optPBE-vdW predicts that a freestanding sheet of zirconium titanium tin selenide ZrTi2SnSe8 [P2/m] (2-layer) has a theoretical band gap of 0.0 eV. PBEsol+U predicts that the (010) facet of beryllium zinc telluride BeZnTe2 [Pna21] (t_film = 4.1 Å) has a theoretical band gap of 2.7 eV. HSE06 gives the (100) surface of Pd2Si [P4/nmm] (9.3 Å film) a theoretical band gap of 0.0 eV. Measurements on bulk Pd2Si (P-62m) find a band gap of 0 eV (a metal, no gap). r2SCAN gives the (0001) facet of Cu-Al compound Cu4Al [P-3m1] (t_film = 20.3 Å) a theoretical band gap of 0.0 eV. optB88-vdW predicts that a (101) film of W2Cr (about 12 Å thick ({310} on the underlying cubic axes), with Mo for the outermost W) has a theoretical band gap of 0.0 eV. LDA predicts that BrCoTe [C2/m] has a theoretical band gap of 0.3 eV. HSE06+D3(BJ) gives Ca4Ag4Te4ICl3 [Cm] a theoretical band gap of 2.6 eV. HSE12s predicts that nickel polonide [P63/mmc] has a theoretical band gap of 0.0 eV. AM05 predicts that the (100) facet of Rh-Co compound RhCo2 [P4/nmm] (t_film = 5.2 Å) has a theoretical band gap of 0.0 eV. HISS+SOC gives the (100) facet of barium tin niobium oxide BaSnNb2O8 [C2/m] (t_film = 9.0 Å) a theoretical band gap of 3.5 eV. LDA predicts that a (110)-cut slab of Ta-W-Cu compound Ta2WCu (≈9 Å thick, Cu → Pt substitution at the outermost Cu sites) has a theoretical band gap of 0.0 eV. HSE06 gives anatase TiO2 [I41/amd] a theoretical band gap of 3.6 eV. As measured, TiO2 (I41/amd) has a band gap of 3.2 eV (anatase).